Simulation summary

Compound	Space group	System	measured	Functional	Remark	Result
Si: the Si(001) surface with 1 C, 2 Si and 2 H added, structure da0d65	-	-	-	our DFT code (PBEsol)	-	ΔE vs. initial structure -0.46 eV
InAlI4	I-4	-	-	r2SCAN+rVV10	-	net magnetization 0.0 Bohr magnetons per atom
as-grown Ge:Ga (Ga concentration 10^20.27 cm⁻³, growth at 650 °C)	-	-	-	VASP (PBEsol with hybrid band edges)	in holes, at the solubility limit	log10 of the doping limit in cm⁻³ 20.44
Ni1 Y1(210)	No. 221	no spin	-	DFT-r2SCAN	-	work function Φ 3.3 eV
ThSi2	P6/mmm	-	density 7.78 g/cm³ (β, hexagonal, theoretical (X-ray) density)	r2SCAN+rVV10	-	ρ 7.87 g/cc; cohesive energy (E_coh) 6.00 eV atom⁻¹; total DOS at the Fermi energy 0.43 per eV per atom
GaAs grown at 720 °C with anion share 0.4, incorporating 30% GaP and 10^16.6 beryllium atoms per cm³	-	-	-	VASP (PBEsol)	-	log10 hole carrier concentration (cm-3) 16.59; log10 of the solubility limit in cm⁻³ 20.44; thermodynamic supersaturation -1.12 eV
As1 Rh3 Te3	No. 8	no spin	-	DFT-r2SCAN	-	enthalpy of formation -0.4 eV atom⁻¹
Cu4 La1 Ni1	No. 65	-	-	DFT-r2SCAN	-	ρ 8.28 g/cc; formation energy with respect to competing phases -2 meV/atom; cohesive energy (E_coh) 4.20 eV atom⁻¹; total DOS at the Fermi energy 0.55 per eV per atom
InAs strained by +0% and capped with Al4AsSb3, cation layer first	-	-	-	VASP (LAK)	positive if it keeps its carrier in the second material	valence band offset (VBO) -0.120 eV; conduction-band offset ΔEc 0.729 eV
I1 La3 O4	No. 123	-	-	DFT-r2SCAN	-	enthalpy of formation -3.5 eV atom⁻¹
Al1 Li3 O4 Sr1	No. 1	-	-	an estimate of Ce³⁺'s light (PBEsol ΔSCF and a learned potential's force constants)	-	predicted Stokes shift ΔS of the Ce³⁺ activator 0.20 eV; estimated spectral width of each of the two luminescence bands of trivalent cerium at room temperature 179 meV
Al2 Li1 Re2	No. 139	-	-	r2SCAN+rVV10	-	V/N 14 Å3/atom
Ba3 Sc1 Se3 Te2	No. 193	-	-	r2SCAN+rVV10	metallic, and in good metals electrons carry most of the heat	average sound velocity vm 2.00 km/s; highest acoustic velocity v_max over all propagation directions 3.57 km/s; speed of the slowest acoustic mode in its slowest direction 1.54 km/s; acoustic impedance Z (polycrystal) 18.5 MRayl; Cahill minimum thermal conductivity κ_min at room temperature 0.38 W/m-K
Ca1 Hf11 N16 Rb2	No. 164	gap: HSE06, wavelength: 589, thickness: 500	-	r2SCAN with independent particles and HSE06's gap, where absorption reaches 1 per μm	0.62 eV above the gap	photon energy at α = 1 × 10⁴ cm⁻¹ 3.24 eV
P1 Pd1 Sr1(120)	No. 14	-	-	DFT-r2SCAN	-	work function Φ 3.4 eV
ScNi3Ru3P4	Pm	(100) surface	-	PET-MAD	-	energy of the CO dissociation transition state, optimised and evaluated with a machine-learned interatomic potential 1.35 eV; MLIP molecular adsorption energy of CO (MLIP-relaxed structures) -1.98 eV; CO dissociation final-state energy EFS (adjacent fragments, ML potential energies and geometries) 0.48 eV
HoIrSi3	I4mm	-	-	DFT-r2SCAN	-	enthalpy of formation -0.8 eV atom⁻¹
As1 Ba2 Cu1	No. 166	-	-	DFT-r2SCAN	-	formation energy with respect to competing phases 222 meV/atom
B6 Ba2 O12 Pb1	No. 148	-	-	r2SCAN+rVV10	-	ρ 4.48 g/cc; formation energy with respect to competing phases 23 meV/atom; cohesive energy (E_coh) 6.50 eV atom⁻¹
L21 Au2HfIn	-	-	-	DFT-PBE	-	net magnetization 0.0 Bohr magnetons per atom
δ′-LiAl3(111)	-	-	-	r2SCAN+rVV10	-	work function Φ 4.0 eV
LaFeGe3	I4mm	-	volume 19.01 Å³/atom (295 K, diffraction)	DFT-PBE	-	V/N 19 Å3/atom
Cu2ZnSiS4	Pc	-	-	DFT-r2SCAN	-	enthalpy of formation -0.7 eV atom⁻¹
S4 W1 Zn1	No. 82	-	-	DFT-HSE06	-	computed E_gap 1.4 eV
Ir2 W1(001)	No. 63	-	-	RPBE	-	ΔE_N (RPBE) -1.17 eV; ΔE_O (RPBE) -0.92 eV; nitrogen adsorption energy minus oxygen adsorption energy calculated with the RPBE functional -0.25 eV
Au1 Mg1 Pt1(001)	No. 62	-	-	DFT-r2SCAN	-	surface energy per unit area 1.3 J m⁻²
Ag1 Cd1 In1 S3	No. 4	-	-	DFT-r2SCAN	-	V/N 25 Å3/atom
Ag1 As1 Sr1	No. 129	-	-	r2SCAN+rVV10	-	net magnetization 0.0 Bohr magnetons per atom
double perovskite Sr2YNbO6	-	-	band gap 3.9 eV (powder, diffuse reflectance)	DFT-r2SCAN	-	computed minimum direct band gap 3.87 eV
BP (dopant: Be, doping density: 10^19.7/cm³, growth: 1100 °C at anion share 0.29)	-	-	-	HSE (25% exact exchange, 33% in cubic BN) defect energies in mass action	in holes, at the solubility limit	log10 of the doping limit in cm⁻³ 18.83
Co1 Dy1 Ga4 Si1	No. 123	-	-	DFT-r2SCAN	4f levels left out	computed E_gap 0.0 eV
Al8 He1	No. 225	no spin	-	DFT-r2SCAN	-	V/N 16 Å3/atom